First-principles data

Q: What does PET-OMAD-S (machine-learned potential) give for Sn3CGe2 (space group I-4m2)?
A: The volume is 23.8 Å³ per atom.

Task: estimate the GGA-PBE result for Mo3IrO8 (space group R-3) (-1.6% biaxial strain in the (0001) plane).
Answer: volume 10.1 Å³ per atom

Q: What does PET-MAD-S 1.6 (machine-learned potential) give for monoclinic BaCaHf$_{2}$O$_{6}$ (space group Pm, #6)?
A: The volume is 14.2 Å³ per atom.

Task: estimate the revPBE result for cubic ZnS.
Answer: volume 20.6 Å³ per atom
Experimentally, ZnS (F-43m) has a volume of 19.09 Å³/atom (diffraction).

Task: estimate the GGA-PBE result for CoNi3Si8 (space group Pmmm).
Answer: volume 13.2 Å³ per atom

Q: What does GGA-PBEsol give for monoclinic TaVO$_{5}$ (space group P2$_{1}$/m, #11) ((010) biaxial strain, ε = -1.5%)?
A: The volume is 12.6 Å³ per atom.
In the lab, unstrained TaVO5 (Pnma) shows a volume of 16.19 Å³/atom (diffraction).

Q: What does optB88-vdW give for tetragonal CdSn$_{2}$CuO$_{4}$ (space group P4mm, #99) (2 GPa)?
A: The volume is 15.7 Å³ per atom.

Q: What does r²SCAN give for orthorhombic LiZrNbAu (space group Pmm2, #25)?
A: The volume is 17.8 Å³ per atom.

Task: estimate the GFN1-xTB (tight binding) result for In5GaN6 (space group Pmm2) (+4.5% biaxial strain in the (001) plane).
Answer: volume 17.1 Å³ per atom

Task: estimate the r²SCAN result for cubic KLaTi$_{2}$O$_{6}$ (space group Fm-3m, #225).
Answer: volume 11.9 Å³ per atom

Q: What does PET-OMat-S (machine-learned potential) give for tetragonal Co$_{2}$Mn (space group I4/mcm, #140)?
A: The volume is 11.1 Å³ per atom.

Q: What does MACE-MPA-0 (machine-learned potential) give for gamma′-Fe$_{4}$C?
A: The volume is 10.7 Å³ per atom.